Simulation summary

1. Ba₂SrIn₂As₄ [P-1], neutral vacant Sr site, 36-atom cell, chemical potentials of the pure elements: r²SCAN defect formation enthalpy ΔHf 4.1 eV
2. Ti₂In₅ [P4/mbm], (100) slab, d_slab = 9.9 Å: r2SCAN+rVV10 vacuum work function 3.9 eV
3. sillimanite (Al2SiO5) [Pnma], As substituting for O (next to 1 Si), 1 in 20: RS-DDH (remark: doubtful) calculated largest energy gap near the Fermi level 3.168 eV; vs observed: undoped Al2SiO5 (Pnma): band gap = 9.1 eV (single crystal, XPS valence edge plus core-level electron energy loss onset)
4. Ca₂La₂Ru [P4/mmm], neutral vacant Ca site (12-fold site), 30-atom supercell: r2SCAN+SOC density of states within about 0.4 eV of the Fermi energy 0.932 states/eV per atom